Computed values

AlCu4Ni2 (space group R3m, #160) | OFR2 | magnetic moment per atom: 0.05 μB per atom
zinc-blende MgSe, under biaxial strain of -1.5% in the (001) plane | DFT-LDA | volume per atom: 25.1 Å^3/atom
Ca2Si3O8 (space group C2/m) | HSE06+BSE | optical reflectance for 589 nm light: 8.625 % | index of refraction at 589 nm: 1.832
A15 Mo3Ge (space group Pm-3n) | HSE06 hybrid DFT | longitudinal wave velocity of the polycrystalline aggregate: 6.699 km s⁻¹ | S-wave velocity of the polycrystalline material: 3.715 km s⁻¹ | elastic-constant Debye temperature T_D: 501.8 K [experiment: Debye temperature = 510 K (polycrystal, calorimetric, low-temperature specific heat)]